Bi<sub>2</sub>O<sub>5</sub>Sr<sub>2</sub> (space group Pnma, no. 62); r²SCAN; clamped-ion permittivity ε<sub>∞</sub> computed with the r2SCAN functional: 4.13
SrCoGe2O6 (space group C2/c); r2SCAN+U; cell volume per atom: 12.6 Å³/atom
BiCs<sub>2</sub>NdO<sub>5</sub> (space group Imma, no. 74); r²SCAN (remark: 4f moments left out; the magnetic order is undecided); largest site-resolved magnetic moment: 0.38 Bohr magnetons; magnetization: 0.05 T; absolute spin polarisation at the Fermi level: 73 %; energy change from FM to the most stable non-FM ordering: 0.0 meV per magnetic atom
Ba2SrWO6 (space group F-43m); r²SCAN; density ρ: 6.23 g/cm³; E<sub>hull</sub> (compound itself excluded from the hull): 242 meV/atom; atomization energy per atom: 5.84 eV per atom
antifluorite Li<sub>2</sub>Te; r2SCAN+rVV10; B<sub>0</sub>: 28 GPa
BiLiO<sub>3</sub> (space group R3c, no. 161); r²SCAN; cell volume per atom: 11.6 Å³/atom
Br<sub>6</sub>LuRb<sub>3</sub> (space group R3, no. 146); r2SCAN0; magnetic moment per atom: 0.00 μB/atom
Al<sub>2</sub>BiLaO<sub>6</sub> (space group Imm2, no. 44); HSE; calculated minimum direct band gap: 5.00 eV; density ρ: 7.57 g/cm³; E<sub>hull</sub> (compound itself excluded from the hull): 43 meV/atom
Ba<sub>2</sub>MnO<sub>6</sub>Si (space group P2<sub>1</sub>/m, no. 11); r2SCAN+U; calculated minimum direct band gap: 2.14 eV
LuSCl (space group P21/c); HSE; calculated VBM–CBM gap: 3.82 eV
La2RhIr (space group Amm2); r²SCAN; cell volume per atom: 23.8 Å³/atom
CuLa<sub>2</sub>NiO<sub>4</sub> (space group I4/mmm, no. 139); GGA-PBE; calculated VBM–CBM gap: 0.00 eV
LuO<sub>4</sub>Ru (space group Pca2<sub>1</sub>, no. 29); r²SCAN; largest site-resolved magnetic moment: 1.35 Bohr magnetons; magnetization: 0.00 T; energy change from FM to the most stable non-FM ordering: -86 meV per magnetic atom
Ca<sub>3</sub>Ge<sub>3</sub>Mn<sub>2</sub>O<sub>12</sub> (space group I4<sub>1</sub>/a, no. 88); r2SCAN+U; calculated minimum direct band gap: 1.36 eV
Mo7O(P2O7)6 (space group P1); r2SCAN+U; cell volume per atom: 13.9 Å³/atom
F<sub>4</sub>KMn (space group P2<sub>1</sub>/c, no. 14), element: K; r2SCAN+U; E<sub>hull</sub> after complete K extraction: 43 meV/atom
O<sub>9</sub>P<sub>3</sub>RbZn (space group R3, no. 146); r²SCAN; magnetic moment per atom: 0.00 μB/atom
B<sub>2</sub>Mn<sub>3</sub>O<sub>6</sub> (space group R3c, no. 161); r2SCAN+U; cell volume per atom: 11.4 Å³/atom; vs experimental value: B2Mn3O6 (Pnnm): volume 10.35 Å³/atom (diffraction)
ordered ThSe<sub>1.5</sub>S<sub>0.5</sub> (space group P2<sub>1</sub>/m, no. 11); r2SCAN+rVV10; modulus of elasticity in shear: 39.1 GPa; modulus of elasticity in tension: 103 GPa
AlCuLi<sub>4</sub>Se<sub>4</sub> (space group P-1, no. 2); HSE; calculated minimum direct band gap: 3.29 eV
In<sub>4</sub>Sr (space group C2/m, no. 12); r²SCAN; magnetic moment per atom: 0.00 μB/atom
Rb₂KYBr₆ (space group P2₁/c, No. 14); an optimally tuned hybrid (PBE-based, with a spin-orbit correction); calculated optimally tuned hybrid-functional separation between the lowest direct gap and the fundamental gap: 0.00 eV
NaPZn (space group P4/nmm, no. 129); HSE; calculated minimum direct band gap: 1.73 eV; density ρ: 3.50 g/cm³; E<sub>hull</sub> (compound itself excluded from the hull): -83 meV/atom
Na<sub>2</sub>PdS<sub>2</sub> (space group Cmc2<sub>1</sub>, no. 36); GGA-PBE; cell volume per atom: 20.6 Å³/atom
PbFCl-type BaBrF; r2SCAN+rVV10; enthalpy of formation: -3.48 eV per atom
Co<sub>3</sub>Y (space group R-3m, no. 166); r²SCAN; cell volume per atom: 14.7 Å³/atom; vs experimental value: volume 14.77 Å³/atom (diffraction)
SrPd2ZnGa (space group I4mm); r²SCAN; magnetic moment per atom: 0.00 μB/atom
Cl<sub>7</sub>RbY<sub>2</sub> (space group Cmmm, no. 65); r²SCAN; magnetic moment per atom: 0.00 μB/atom
CdFr<sub>2</sub>Po<sub>4</sub>Sn (space group C2, no. 5); r2SCAN+rVV10; cell volume per atom: 45.0 Å³/atom
BaF<sub>6</sub>Hf (space group Cmme, no. 67); GGA-PBE; density ρ: 5.78 g/cm³; E<sub>hull</sub> (compound itself excluded from the hull): -15 meV/atom; atomization energy per atom: 5.76 eV per atom
O<sub>6</sub>Pb<sub>2</sub>SrW (space group I4/m, no. 87); r2SCANh; enthalpy of formation: -2.04 eV per atom
HfO<sub>4</sub>Si (space group I4<sub>1</sub>/amd, no. 141); r²SCAN; optical dielectric constant: 3.70; lowest Γ-point optical vibrational wavenumber: 144 cm-1; highest zone-centre vibrational frequency including the LO shift: 1110 cm-1; vs experimental value: HfO4Si (phase not stated): electronic permittivity 3.8